According to PBE+D3(BJ), a sheet of InGaSe2 (space group P3m1) (2 layers) (remark: doubtful) has an ionization potential of 5.37 eV.

In the lab, undoped HfO2 (phase not stated) shows a band gap of 5.8 eV. At the HSEsol level, V_{O}× (3-fold site) in HfO₂ (hafnium oxide) (space group Pca2₁, #29) (supercell of 24 atoms) shows a computed maximum bandgap in the neighbourhood of the Fermi energy of 3.336 eV and a computed E_gap (HOMO-LUMO) of 2.044 eV.

At the r²SCAN level, Na_{K} in parascandolaite (potassium magnesium fluoride) (1/7 substitution) shows a substitution energy E_sub of 0.57 eV.

According to r²SCAN, Ta_{Nb} in ScSi₂NbO₈ (space group I4̄m2, #119) (1/4 substitution) has a lattice constant a of 6.495 Å, a cell parameter along the c axis of 5.921 Å, a doped-site bond distance d_avg, averaged over the 8 nearest neighbours of 2.115 Å and a per-atom volume change ΔV/V0 of -0.026 %.

According to GGA-PBE, HfSe₂ (hafnium diselenide) (space group P6₃/mmc, #194) (remark: doubtful) has a near-Fermi-level density of states (DOS, window half-width ≈ 0.2 eV) of 0.157 states/eV per atom.

At the HSE03 level, AlB3As4 (space group P-43m) shows a computed VBM–CBM gap of 1.32 eV.

According to PW91, AlBN₂ (010) (space group Pmc2₁, #26) (5.0 Å thin film) has an electron affinity χ of 3.31 eV.

When bulk PbS0.5Se0.5 (alloy, Fm-3m) is measured, the band gap is 0.33 eV (300 K). According to GGA-PBEsol, ordered PbS₀.₅Se₀.₅ (010) (space group C2/m, #12) (6.3 Å thin film) has a computed VBM–CBM gap of 0.00 eV.

As measured, In (I4/mmm) has a mean surface energy of 0.674 J/m² (high temperature, near melting point). According to LDA+SOC, bcc indium (001) (5.6 Å thin film) (remark: doubtful: it includes the strain energy of another functional's geometry) has an E_surf of 0.61 J/m2.

At the GGA-PBEsol level, the (110) surface of LuNbO4 (space group I41/amd) (10.1 Å film) shows an average nearest-neighbor distance ⟨dNN⟩ of 1.902 Å, a film thickness (nucleus to nucleus) of 9.578 Å and a closest atom–atom distance of 1.830 Å.

According to SCAN, Pt4Bi7Sb (space group R3) (remark: doubtful: it includes the strain energy of another functional's geometry) has an E_mix (ref. PtBi₂ and PtSb₂, both Pa3̄) of 5.201 meV/atom.

According to r²SCAN, the (100) surface of LaPd2Sb2 (space group P4/nmm) (9.4 Å film) (remark: doubtful: it includes the strain energy of another functional's geometry) has an E_surf of 0.82 J/m2.